{"formula": "AgY3Mg2", "sg": "P4/mmm", "xc": "PBEsol", "formation energy [eV per atom]": -0.2}
{"formula": "BiAlO3", "sg": "C2/m", "xc": "r2SCAN", "formation energy [eV per atom]": -2.2}
{"formula": "ordered CdS0.25Se0.75", "sg": "Pm", "xc": "r²SCAN+rVV10", "formation energy [eV per atom]": -0.7}
{"formula": "InAgTe2", "sg": "R3m", "xc": "HSE06", "remark": "doubtful: it includes the strain energy of another functional's geometry", "formation energy [eV per atom]": -0.3, "experiment": "InAgTe2 (I-42d): formation enthalpy -115 kJ/mol (at 298 K, by electromotive force measurements)"}
{"formula": "Rh9Ta2Zr", "sg": "P-3m1", "xc": "PBEsol", "formation energy [eV per atom]": -0.7}
{"formula": "ordered GaP0.25Sb0.75", "sg": "R3m", "xc": "rMS-RPBEl", "remark": "doubtful: it includes the strain energy of another functional's geometry", "formation energy [eV per atom]": -0.2}
{"formula": "W2Au3Zn", "sg": "P4/mmm", "xc": "MS2", "formation energy [eV per atom]": 0.2}
{"formula": "BiCdRbBr3Cl3", "sg": "P1", "xc": "rev-vdW-DF2", "remark": "doubtful: it includes the strain energy of another functional's geometry", "formation energy [eV per atom]": -1.3}
{"formula": "GaPdSc", "sg": "P-6m2", "xc": "vdW-DF2", "formation energy [eV per atom]": -0.7}
{"formula": "AuAgY2", "sg": "Fm-3m", "xc": "PET-OMAD-S (machine-learned potential)", "formation energy [eV per atom]": -0.6}
{"formula": "Na3KSiCN4", "sg": "Cm", "xc": "PBEsol", "formation energy [eV per atom]": -0.3}
{"formula": "Li2HgSiS3Se", "sg": "Cm", "xc": "HSE06", "formation energy [eV per atom]": -0.9}
{"formula": "SnMgSe3", "sg": "R-3", "xc": "r2SCAN", "formation energy [eV per atom]": -0.8}
{"formula": "Sn3CdRh2", "sg": "Fmmm", "xc": "r2SCAN", "formation energy [eV per atom]": -0.2}
{"formula": "HfPdCuIn", "sg": "F-43m", "xc": "mBEEF", "formation energy [eV per atom]": -0.5}
{"formula": "spinel MgGa2O4", "sg": "Fd-3m", "xc": "r2SCAN", "formation energy [eV per atom]": -2.4}
{"formula": "ZrRuAu2", "sg": "P4/mmm", "xc": "PET-OMat-S (machine-learned potential)", "formation energy [eV per atom]": -0.4}
{"formula": "AlPd5", "sg": "C2/m", "xc": "r2SCAN", "formation energy [eV per atom]": -0.4}
{"formula": "LaIn4AgS8", "sg": "R3m", "xc": "WC", "remark": "doubtful: it includes the strain energy of another functional's geometry", "formation energy [eV per atom]": -0.8}
{"formula": "C40 TiSi2", "xc": "r2SCAN", "formation energy [eV per atom]": -0.5, "experiment": "TiSi2 (Fddd): formation enthalpy -160 kJ/mol, or -0.554 eV/atom (mass spectrometry)"}
{"formula": "Pd6Ti2ZrMg3", "sg": "Immm", "xc": "r2SCAN", "formation energy [eV per atom]": -0.6}
{"formula": "TlKSrO2", "sg": "C2/m", "xc": "HSE06+D3(BJ)", "formation energy [eV per atom]": -1.8}
{"formula": "DyTi2Co2", "sg": "I4/mmm", "xc": "SevenNet-0 (machine-learned potential)", "remark": "doubtful: it relaxed to a cell whose proportions differ from the given one's by over 8%", "formation energy [eV per atom]": -0.3}
{"formula": "Ga6TiMg", "sg": "P4/mmm", "xc": "PBEsol", "formation energy [eV per atom]": -0.2}
{"formula": "VTa5C3", "sg": "P3m1", "xc": "r2SCAN", "formation energy [eV per atom]": -0.7}
{"formula": "Au3Li2NaC6", "sg": "R32", "xc": "SevenNet-l3i5+D3(BJ) (machine-learned potential)", "formation energy [eV per atom]": 0.3}
{"formula": "AgYPd2", "sg": "P4/mmm", "xc": "TM", "formation energy [eV per atom]": -0.5}
{"formula": "HfTi2Au2NiAl3", "sg": "Amm2", "xc": "PBEsol", "formation energy [eV per atom]": -0.6}
{"formula": "In2HgSe2Te2", "sg": "C2", "xc": "r²SCAN+rVV10", "formation energy [eV per atom]": -0.5}
{"formula": "Zr2S4Br3Cl", "sg": "P1", "xc": "HSE06+D3(BJ)", "formation energy [eV per atom]": -1.6}
{"formula": "CdTe5", "sg": "P2/m", "xc": "OFR2", "formation energy [eV per atom]": -0.1}
{"formula": "Zn2HgCd3Te6", "sg": "P3m1", "xc": "PET-OMat-S (machine-learned potential)", "formation energy [eV per atom]": -0.4}